Calculated properties

Formula, Space group, Case, Functional, V/N [Å3/atom], measured
rhombohedral ordered Hf0.5Zr0.5OS, "R3m, rhombohedral", -, r2SCAN+rVV10, 16.6, -
alpha-cristobalite silicon(IV) oxide, -, -, PBE, 15.3, "volume 14.40 Å³/atom (338 K, diffraction)"
Hg2SnSe4, I-4, -, HSEsol, 27.7, volume 27.55 Å³/atom (diffraction)
tetragonal Gd2PbO2, "I4/mmm, tetragonal", -, r²SCAN, 21.3, -
tetragonal Li3SbO4 (lithium orthoantimonate), "I4/mmm, tetragonal", -, r²SCAN, 9.1, "Li3SbO4 (P2/c): volume 9.49 Å³/atom (293 K, diffraction)"
orthorhombic Pt3Cs2S4, "Fmmm, orthorhombic", -, PBE, 28.7, volume 26.22 Å³/atom (diffraction)
orthorhombic FeWZr, "Cmcm, orthorhombic", -, PBE, 16.4, -
triclinic Ca3Li4Si2N6, "P-1, triclinic", -, PBEsol, 11.0, -
tetragonal Ti2Ba3O6, "I4/mmm, tetragonal", -, r²SCAN, 15.7, -
Ag3SBr, Pm-3m, -, HSE06+D3, 22.3, -
tetragonal Lu2TeO6 (lutetium tellurate), "P42/mnm, tetragonal", -, r2SCAN+rVV10, 12.9, -
Mn7S2Cl10, P-3m1, -, r2SCAN+U+rVV10, 21.7, -
Mn3Cr2O8, C2/m, -, r²SCAN, 10.6, -
tetragonal SnRhNa, "P4/nmm, tetragonal", -, r²SCAN, 22.6, -
trigonal Li2PbF6 (lithium hexafluoroplumbate(IV)), "P-31m, trigonal", -, HSEsol, 11.1, -
hexagonal AuLaGe, "P-6m2, hexagonal", spin polarization neglected, r²SCAN, 24.1, AuLaGe (P63mc): volume 23.45 Å³/atom (diffraction)
monoclinic K2NbCl6 (potassium hexachloroniobate(IV)), "P21/c, monoclinic", -, r²SCAN, 28.4, -
zinc-blende gallium mononitride, -, -, r2SCANh, 11.3, GaN (P63mc): volume 11.52 Å³/atom (diffraction)
orthorhombic AlMg2CuSe4, "Pmn21, orthorhombic", -, r2SCAN+rVV10, 23.7, -
K4As2O7, C2/m, -, PBE, 19.1, -
Sr2TiReO6, P4/mmm, -, HSE06, 12.2, -
orthorhombic IOF, "P212121, orthorhombic", -, r2SCAN+rVV10, 17.9, -
Ba2PdTiO5, Pmm2, -, r²SCAN, 14.3, -
YZrO2N, Pna21, -, r²SCAN, 13.1, -